Computed values

At the r2SCAN+rVV10 level, ScInAlN3 (Cm) shows a calculated direct gap Eg,dir of 2.224 eV.

According to HSEsol, a nanosheet of HfSSe has a calculated direct gap Eg,dir of 1.307 eV.

At the PW91 level, rhombohedral Mg2SnSiO6 (R3, No. 146) shows a calculated direct gap Eg,dir of 3.505 eV.

At the HSE06@PBE level, Li3PO4 (Pnma) shows a calculated direct gap Eg,dir of 7.582 eV. When it is measured, the band gap is 8.0 eV (γ, single crystal).

According to PBE0@PBE, tetragonal In2AlAs3 (I-4m2, No. 119) (at the lattice parameters of In2AlP3) has a calculated direct gap Eg,dir of 2.355 eV.

According to HSE06@PBE, alpha-GeSe (Pnma) has a calculated direct gap Eg,dir of 1.453 eV. Experiment gives it a smallest direct gap of 1.21 eV (orthorhombic layered, 300 K, photoreflectance).

According to DFT-LDA, monoclinic SiGe5N8 (Pm, No. 6) (-1.2% biaxial strain parallel to (001)) has a calculated direct gap Eg,dir of 2.614 eV.

According to HSE06@PBE, trigonal Ga6PN5 (P31m, No. 157) (+1.5% biaxial strain in (0001), no Poisson relaxation) has a calculated direct gap Eg,dir of 2.274 eV.

According to DFT (PBE), orthorhombic TiSi2O6 (C222, No. 21) has a calculated direct gap Eg,dir of 4.164 eV.

According to PBE0@PBE, InAuP2O6 (C2) (on the lattice of InAgP2O6) has a calculated direct gap Eg,dir of 2.708 eV.

According to HSEsol, hexagonal InGaSe2 (P63mc, No. 186) has a calculated direct gap Eg,dir of 1.123 eV.

At the DFT (PBE) level, LiPSe2 (Cm) shows a calculated direct gap Eg,dir of 0.182 eV.

According to HSE06@PBE, rhombohedral YAlO3 (R-3, No. 148) has a calculated direct gap Eg,dir of 6.808 eV.

According to B3PW91, hexagonal Al2NP (P-6m2, No. 187) has a calculated direct gap Eg,dir of 1.886 eV.

At the PBE0@PBE level, rhombohedral LiAsO2 (R-3m, No. 166) shows a calculated direct gap Eg,dir of 3.314 eV.

According to HSE06 hybrid DFT, tetragonal TeBr2 (P42/mnm, No. 136) (pressure: 1 GPa) has a calculated direct gap Eg,dir of 1.475 eV.

According to r2SCAN meta-GGA, rhombohedral PbAl2ZrO6 (R32, No. 155) has a calculated direct gap Eg,dir of 3.028 eV.

According to PBE0@PBE, Si5Ge3 (P-43m) (-1.2% biaxial strain in the (111) plane) has a calculated direct gap Eg,dir of 1.557 eV.

According to rev-vdW-DF2, Hf3S4Se2 (P-3m1) (+2% biaxial strain in the (0001) plane) has a calculated direct gap Eg,dir of 0.986 eV.

According to r2SCAN meta-GGA, a nanosheet of HfZrSn2Se8 has a calculated direct gap Eg,dir of 1.348 eV.

At the HSE06@PBE level, a nanosheet of HfSn3S8 (ε_biax = -1% in plane) shows a calculated direct gap Eg,dir of 1.828 eV.

According to r2SCAN meta-GGA, monoclinic Tl2Y2S3O (Pm, No. 6) has a calculated direct gap Eg,dir of 2.169 eV.

According to HSE06@PBE, monoclinic Li2TaNbO6 (C2/m, No. 12) (uniaxial strain ∥ [100]: -2.4%) has a calculated direct gap Eg,dir of 5.745 eV.

At the HSE06 hybrid DFT level, cubic SrTiO3 (Pm-3m) shows a calculated direct gap Eg,dir of 3.641 eV. Measurements on SrTiO3 (Pm-3m) find a smallest direct gap of 3.77 eV (cubic perovskite, single crystal, 300 K, spectroscopic ellipsometry).

According to HSE06@PBE, trigonal BiCl3 (P-31m, No. 162) has a calculated direct gap Eg,dir of 3.900 eV.

According to r2SCAN0, orthorhombic YLuZr2O7 (Imma, No. 74) has a calculated direct gap Eg,dir of 5.220 eV.

According to GW (G₀W₀@PBEsol), orthorhombic WMoSe4 (Pmma, No. 51) has a calculated direct gap Eg,dir of 1.309 eV. As measured, WMoSe4 (alloy, P63/mmc) has a smallest direct gap of 1.56 eV (optical absorption at room temperature).

According to PBE0@PBE, monoclinic GeSi2N4 (P21/m, No. 11) (uniaxial strain ∥ [001]: +0.8%) has a calculated direct gap Eg,dir of 5.815 eV.

According to PBE+D3, orthorhombic InGaN2 (Pmc21, No. 26) has a calculated direct gap Eg,dir of 0.427 eV. Measurements on In0.5Ga0.5N (alloy, wurtzite, P63mc) find a band gap of 1.75 eV (film, 295 K, optical absorption).

At the HSE06@PBE level, tetragonal MgCdSn2P4 (I-4, No. 82) (+3% biaxial strain in (001), no Poisson relaxation) shows a calculated direct gap Eg,dir of 1.242 eV.

At the DFT-LDA level, orthorhombic YAgSTe (Pmm2, No. 25) (-1% biaxial strain parallel to (001)) shows a calculated direct gap Eg,dir of 0.370 eV.

At the PBE0 level, half-Heusler TiCoSb (F-43m, No. 216) (uniaxial strain ∥ [110]: +2.4%) shows a calculated direct gap Eg,dir of 3.030 eV.